Computed values

DFT (LDA) predicts that tetragonal ZrIr2As2 (zirconium iridium arsenide) in I4/mmm, No. 139 has an electronic density of states near the Fermi level (within about 0.2 eV) of 0.460 states/eV per atom. WC predicts that FeSi2 in Fm-3m (+1.2% biaxial strain in the (001) plane) has an electronic density of states near the Fermi level (within about 0.2 eV) of 0.876 states/eV per atom, a mean Fermi speed of 4.036 10⁵ m/s, a strain-induced change in total energy of 1.020 meV atom⁻¹ and an average in-plane stress (tensile positive) of 1.406 GPa. PET-MAD-S 1.6 (machine-learned potential) predicts that trigonal ScInGaN3 (scandium indium gallium nitride) in P3m1, No. 156 (at 3 GPa) has an atomic volume of 10.9 Å^3/atom. DFT-r2SCAN predicts that orthorhombic SnGeSi4 in Imm2, No. 44 (at 0.5 GPa) has a largest Si–ligand distance in the first coordination shell of 2.550 angstrom and a volumetric change of -0.613 %. DFT-PBEsol gives trigonal CaSn2Se3 (calcium tin selenide) in P-3m1, No. 164 a K_0 of 54 GPa. mTASK gives CsBe4P2As in P4/mmm a theoretical lowest direct bandgap of 2.107 eV. DFT-HSE06 predicts that tetragonal Cs4TlCl5 (cesium thallium chloride) in I4, No. 79 (-2.4% uniaxial strain along [100]) has a theoretical electronic band gap of 5.21 eV. r2SCAN+rVV10 gives trigonal Mo2Ru3Ni intermetallic in P3m1, No. 156 (+0.75% shear strain between [11-20] and [1-100]) a theoretical electronic band gap of 0.00 eV. PET-OMat-S (machine-learned potential) gives hexagonal V2GeN in P63/mmc, No. 194 a C44 of 112.1 GPa, a ν (Hill average) of 0.285, a v_L (polycrystal) of 6.668 km/s, a polycrystalline transverse sound velocity of 3.658 km/s and a Debye temperature from elastic constants of 533.4 K. Measurements on MoP (P-6m2) find a volume of 14.35 Å³/atom (diffraction). DFT (LDA) gives MoP in P-6m2 an atomic volume of 13.9 Å^3/atom. DFT-PBEsol predicts that Ag3In2GaO6 in C2/m has a G_H of 37.12 GPa, a Young's modulus (Voigt–Reuss–Hill average) of 101.9 GPa, an ω_max(Γ) of the simulation cell of 618.5 cm-1, a ΔE_mix vs. R-3m AgInO2 and R-3m AgGaO2 of 11.91 meV atom⁻¹, a ν (Hill average) of 0.372 and a v_L (polycrystal) of 5.005 km/s. DFT-PBEsol gives La3As2S in Immm an atomic volume of 27.2 Å^3/atom. PET-OMAD-S (machine-learned potential) gives orthorhombic PtRh intermetallic in Pmmn, No. 59 (remark: without LO-TO splitting) an ω_max(Γ) of 219 cm-1. DFT-r2SCAN gives monoclinic ordered Na0.5Li0.5MgI3 in Cm, No. 8 an electron effective mass of 0.33 m_0. HISS gives cubic MgScPdNi intermetallic in F-43m, No. 216 a softest optical mode frequency at q = 0 (negative if unstable) of 108.3 cm-1. OFR2 predicts that tetragonal BaMgSi3 (barium magnesium silicide) in I-4m2, No. 119 has a formation energy of -0.19 eV/atom.